In2CuO4 (I4/mmm): theory against experiment

Volume. Calculations give 11.47 Å³/atom with PBEsol, 11.94 Å³/atom with PET-OMat-S (machine-learned potential), 11.89 Å³/atom with MACE-MPA-0 (machine-learned potential) and 11.95 Å³/atom with SevenNet-l3i5 (machine-learned potential). In the lab it is 13.51 Å³/atom (diffraction).

Lattice constant c. Calculations give 11.16 Å with PBEsol. Experiment gives 12.08 Å (diffraction).

Lattice constant a. Calculations give 3.793 Å with PBEsol. Experiment gives 3.957 Å (diffraction).